At the DFT (PBE) level, HfVN2 [Pmmn] shows an electronic DOS in a window of about ±0.2 eV centered on the Fermi energy of 0.487 states/eV per atom, an arithmetic mean of the Voigt and Reuss shear moduli of 146.0 GPa, a Young's modulus E in the Hill approximation of 372.1 GPa, a Poisson's ratio (Voigt–Reuss–Hill average) of 0.274, a longitudinal wave speed cL in a polycrystal of 6.695 km/s and a polycrystalline transverse sound velocity of 3.735 km/s.
According to DFT (PBE), NbTaNa2O6 [R3, #146] ((0001)-plane biaxial strain: +1%) has a calculated band gap of 4.24 eV.
At the LAK level, niobium carbide (NbC) [P63/mmc, #194] (in the NbN lattice) shows an electronic DOS in a window of about ±0.2 eV centered on the Fermi energy of 0.206 states/eV per atom.
According to PBE+U, TlV2O4 [Pnma, #62] has a calculated lowest unoccupied minus highest occupied band energy on the Brillouin-zone sampling grid (can exceed the band gap, 0 if smaller than 0.1 eV) of 1.19 eV.
According to DFT (PBEsol), Hf3Ti3N4 [R32] (at 16 GPa) has an electronic DOS in a window of about ±0.2 eV centered on the Fermi energy of 0.380 states/eV per atom.
At the DFT (PBE) level, Sr2RuPbO6 [I4/m] shows a magnetic moment of 0.23 μB per atom.
According to DFT-LDA, ZrHfAs4 [Pmn21, #31] ((100)-plane biaxial strain: +1.5%) has a cell volume per atom of 18.5 Å³/atom.
At the rSCAN level, a sheet of CdCl2 shows an ionization potential (IP) of 8.42 eV.
According to HSEsol, GaB3N2As2 [Pmm2, #25] has a calculated direct band gap of 1.826 eV.
According to PBE+D3(BJ), BiSb3Se2Te4 [R3m, #160] (-4.5% biaxial (0001) strain at constant perpendicular cell length) has an elastic strain energy of 45.23 meV/atom and an average in-plane stress (tensile positive) of -5.781 GPa.
According to DFT (PBEsol), iron palladium (FePd) [R-3m, #166] (ferromagnetic) has an electronic DOS in a window of about ±0.4 eV centered on the Fermi energy of 0.926 states/eV per atom, a spin polarisation near the Fermi level of -63.02 % and a largest on-site spin moment of 2.854 μ_B. In experiments on FePd (P4/mmm), the ordered moment is 3.01 μB (powder, for Fe, neutron diffraction at room temperature).
At the vdW-DF level, cotunnite-type stannous chloride shows a cell volume per atom of 29.1 Å³/atom. As measured, it has a volume of 26.49 Å³/atom (diffraction).
At the revPBE level, CsHg4As3 [P4/mmm] shows a calculated band gap of 0.00 eV.
At the DFT (PBE) level, Pd3Rb2Te4 [Fddd, #70] (ε = +3% along [100], all other strain components zero) shows a hole conductivity effective mass (directional harmonic mean) of 0.791 mₑ, an elastic strain energy of 2.765 meV/atom and a longitudinal stress in uniaxial tension (+) or compression (−) of 0.900 GPa.
According to PET-MAD-S 1.6 (machine-learned potential), wurtzite zinc selenide ((0001)-plane biaxial strain: +1%) has a cell volume per atom of 23.1 Å³/atom. Experiment gives unstrained ZnSe (P63mc) a volume of 22.39 Å³/atom (diffraction).
According to PW91, B2Te5 [I4/m, #87] (remark: doubtful) has an electron effective mass m* of 0.41 mₑ.